{"compound": "NaLi2GaP2", "space_group": "I-42d", "method": "HSE06", "calculated least direct gap [eV]": 2.24}
{"compound": "Zr5GeSb3", "space_group": "Cmcm", "method": "r²SCAN", "volume [Å³ per atom]": 21.5}
{"compound": "ScMn2Co3", "space_group": "R-3m", "method": "r²SCAN", "net moment [μB per atom]": 1.96}
{"compound": "tetragonal MnCuAs", "lab value": "MnCuAs (tetragonal Cu2Sb type, P4/nmm): ordered moment 3.6 μB (film, for Mn, 300 K, neutron diffraction)", "method": "r²SCAN", "largest atomic moment [μB]": 3.97, "magnetisation [T]": 0.00, "size of the spin polarisation at Fermi level [%]": 0.0, "lead of parallel spins over the best other order [meV per magnetic atom]": -155}
{"compound": "Pb2HgF6", "space_group": "P-62c, No. 190", "system": "compare: mixture", "method": "LDA against the same mixture", "energy in LDA above the mixture of its competing phases [meV per atom]": 6}
{"compound": "Zn(OH)2·2H2O", "space_group": "C2", "system": "compare: mixture", "method": "PBEsol against the same mixture", "energy in PBEsol above the mixture of its competing phases [meV per atom]": 30}
{"compound": "KAlSeS", "space_group": "Cc", "method": "PBE", "energy of formation [eV per atom]": -1.20}
{"compound": "MgSnSeBr2", "space_group": "Cmcm", "method": "HSE06", "calculated band gap [eV]": 3.10}